GFN1-xTB (tight binding) predicts that 6H-SiC [P63mc] (+1.2% biaxial strain in the (11-20) plane) has a volume of 11.5 Å³ per atom. When unstrained SiC (6-layer polytype, P63mc) is measured, the volume is 10.36 Å³/atom (diffraction).
PBEsol gives ZrWO5 [I4mm, tetragonal] a volume of 19.3 Å³ per atom.
PBEsol predicts that Hf3GeO8 [Pmm2] has a volume of 10.7 Å³ per atom.
PBEsol predicts that RbAuBr4 [P2_1/c, monoclinic] has a volume of 33.2 Å³ per atom. As measured, it has a volume of 33.87 Å³/atom (diffraction).
PBE gives TaTe4 [P4/mcc] a volume of 30.6 Å³ per atom. In the lab, TaTe4 (P4cc) shows a volume of 28.89 Å³/atom (diffraction).
rSCAN predicts that Sb [Pm-3m] (at 6 GPa) has a volume of 27.1 Å³ per atom. When Sb (Pm-3m) at ambient pressure is measured, the volume is 31.55 Å³/atom (diffraction).
SevenNet-l3i5 (machine-learned potential) predicts that Sr2ZrTiO6 [Pmna, orthorhombic] has a volume of 13.4 Å³ per atom.
LDA gives Ga2PAs [P3m1, trigonal] a volume of 20.9 Å³ per atom.
SevenNet-0+D3(BJ) (machine-learned potential) gives SrCaZr2O6 [Imm2] (at 15 GPa) a volume of 12.6 Å³ per atom.
PBEsol gives Zn2SSe [P-4m2] (-1.5% uniaxial strain along [100]) a volume of 20.6 Å³ per atom.
r²SCAN gives zinc-blende MnN (biaxial ε∥ = +1%, (110) plane) a volume of 9.5 Å³ per atom.
PET-OMat-S (machine-learned potential) gives HfNb5C3Ge3 [P3m1, trigonal] a volume of 17.6 Å³ per atom.
PET-OMat-S (machine-learned potential) gives Hf5Al2C3 [R-3m, rhombohedral] a volume of 15.9 Å³ per atom.
PBE gives KMgAs [P4/nmm, tetragonal] (biaxial ε∥ = +1.5%, (100) plane) a volume of 28.2 Å³ per atom.
MACE-MPA-0 (machine-learned potential) predicts that Li4Zr2SiGeO10 [P-4m2, tetragonal] has a volume of 11.6 Å³ per atom.
PBE predicts that Zr2NiP2 [P63/mmc] has a volume of 16.1 Å³ per atom.